DFT results

Q: What does r2SCAN meta-GGA give for the (102) surface of SrPtAl4Si2 (space group P4/mmm)?
A: The specific surface energy is 0.88 J/m2.

Q: What does r2SCAN meta-GGA give for lithium borocarbide (LiBC) (space group R3m, no. 160) (carriers: holes, per-atom: 0.1)?
A: The superconducting critical temperature Tc at a hole concentration of 0.1 per atom in r2SCAN is 55.8 K, the anisotropic Tc at a doping of 0.1 holes per atom (r2SCAN) is 95.6 K, the r2SCAN electron-phonon coupling constant λ at a doping of 0.1 holes per atom is 1.17 and the logarithmic average phonon frequency ω_log at 0.1 holes per atom in r2SCAN is 51.3 meV.

Q: What does r2SCAN meta-GGA give for Ca2Pb3Si3O11 (space group P-6, no. 174)?
A: The modulus of rigidity is 32 GPa and the elastic modulus is 79 GPa.

Task: estimate the B3LYP result for CaGe3Se4 (space group P1, no. 1).
Answer: static relative permittivity 15.3

Q: What does r2SCAN meta-GGA give for BaO3 (barium oxide) (space group Aea2, no. 41)?
A: The static relative permittivity is 10.3.

Q: What does HSE06 hybrid DFT give for stannite Cu2ZnSiTe4?
A: The calculated minimum direct band gap is 1.16 eV.
Experiment gives it a band gap of 1.47 eV (stannite, 300 K, direct).

Q: What does r2SCAN+rVV10 give for CdZnS2 (space group P-4m2)?
A: The bulk modulus is 71 GPa.

Q: What does r2SCAN+U give for Mg4NiO5 (space group P-3m1) (temperature: 300)?
A: The four-phonon contribution to the total scattering rate of heat-carrying phonons at 300 K (BTE, r2SCAN+U) is 8.7 %, the MFP above which phonons contribute half of κL at 300 K from the Boltzmann transport equation with r²SCAN+U is 22.4 nm and the gain in phonon thermal conductivity at 300 K with a single isotope per element (r2SCAN with a Hubbard U) is 9.9 %.

Task: estimate the r2SCAN+rVV10 result for indium monosulfide (InS) (space group P6_3/mmc, no. 194).
Answer: volume per atom 26.4 Å3/atom
As measured, InS (Pnnm) has a volume of 23.29 Å³/atom (diffraction).

Task: estimate the r2SCAN meta-GGA result for Ba16Ga8TaNb7O48 (space group I4mm, no. 107).
Answer: volume per atom 13.2 Å3/atom

Q: What does DFT (PBEsol) give for Cu6AlSi (copper aluminum silicide) (space group Pmm2, no. 25)?
A: The intrinsic (phonon-limited) resistivity along the easy transport direction at 300 K is 4.29 μΩ·cm, the maximum-to-minimum directional resistivity ratio is 1.85, the phonon-limited electrical resistivity at 77 K from the Ziman formula is 0.84 μΩ·cm, the temperature coefficient of the phonon-limited resistivity at 300 K is 0.372 % per K, the electron mean free time in the Drude model at 300 K is 15.7 fs and the DFT-PBEsol intraband plasma frequency is 7.19 eV.

Q: What does r2SCAN+U give for WMo2O6 (tungsten molybdenum oxide) (space group Pbcn, no. 60)?
A: The formation enthalpy is -2.08 eV atom⁻¹.

Q: What does phonons alone in r2SCAN, at 300 K give for MgZr2B4C (space group R-3m)?
A: The electron mean free path λ at 300 K (r2SCAN) is 13.7 nm.

Task: estimate the r2SCAN meta-GGA result for magnesium cobaltite (MgCo2O4) (space group Pnma, no. 62).
Answer: formation enthalpy -1.77 eV atom⁻¹

Task: estimate the r2SCAN meta-GGA result for the intermetallic ZrNb9(130) surface (space group P4/m, no. 83).
Answer: specific surface energy 2.27 J/m2

Q: What does r2SCAN meta-GGA give for potassium indium tungstate (KInW2O8) (space group P-3m1, no. 164)?
A: The net spin moment is 0.00 μB/atom.